Calculations on hexagonal Au5Eu (P6/mmm) with GGA-PBEsol yield a maximum atom-resolved spin moment of 6.557 μB. In the lab, it shows an ordered moment of 7 μB (single crystal, for Eu, 2 K, saturation magnetisation).
Calculations on orthorhombic O4RuTi (Cmmm) with HSEsol yield a maximum atom-resolved spin moment of 1.209 μB.
With GGA-PBEsol, we obtain for N substituting for O (site 3 of 5) in TaNbO5 (Pm) (5% N) (remark: doubtful) a maximum atom-resolved spin moment of 0.496 μB.
With GGA-PBE, we obtain for a Bi atom occupying a S lattice site (Bi_S) in a sheet of SSeW (on 1 of 12 sublattice sites) a maximum atom-resolved spin moment of 0.147 μB.
Calculations on a B atom occupying a C lattice site (B_C) in rhombohedral C2FeMnO6 (R-3) (on 1 of 8 sublattice sites) with GGA-PBEsol (remark: not the ground state; doubtful: differences from other cells or methods may come from unequal k-meshes, smearings or other settings) yield a maximum atom-resolved spin moment of 4.107 μB.
With r²SCAN, we obtain for a neutral As monovacancy (V_As) (site 3 of 3) in triclinic Al2As3Ga2P (P1) (32-atom simulation cell) a maximum atom-resolved spin moment of 0.092 μB.
With GGA-PBEsol, we obtain for rhombohedral CrCuS2 (R3m) a maximum atom-resolved spin moment of 2.815 μB. Experimentally, it has an ordered moment of 2.37 μB (for Cr, by neutron diffraction).
Calculations on tetragonal AlCr4CuS8 (I-4m2) with r²SCAN yield a maximum atom-resolved spin moment of 2.760 μB. When AlCr4CuS8 (orthorhombic distorted breathing pyrochlore, Imm2) is measured, the ordered moment is 2.2 μB (for Cr, 2 K, powder neutron diffraction).